DFT results

formula  space group  method  shear modulus [GPa]  Young's modulus [GPa]  experimental value
triclinic BaSbO5H3  P-1  r²SCAN+rVV10  28  72  -
orthorhombic Ca2TlSbTe4  Cmmm  r²SCAN  22.6  56  -
tetragonal InTlGeTe4  I-4  r²SCAN+rVV10  11.3  27.9  -
V2CrReB4  Pmm2  GGA-PBE  211  515  -
rhombohedral CdTiB2O6  R-3  r²SCAN  69  181  -
monoclinic Hg3Tl2Ge2Se8  C2  r²SCAN+rVV10  11  28  -
trigonal Zn2EuSb2  P-3m1  r²SCAN  22  57  -
tetragonal NiK2O2  I4/mmm  r²SCAN+rVV10  17  44  -
cubic nickel monoxide  -  r²SCAN  101  262  shear modulus = 90.77 GPa (single crystal, 298 K), Young's modulus = 220 GPa (298 K, fully dense)
BaSiO3  R-3m  r²SCAN  95  236  -
Cs2LiVF6  I4/mmm  r²SCAN+rVV10  16  42  -
tetragonal lithium zinc orthosilicate  P-42m  r²SCAN  55  141  -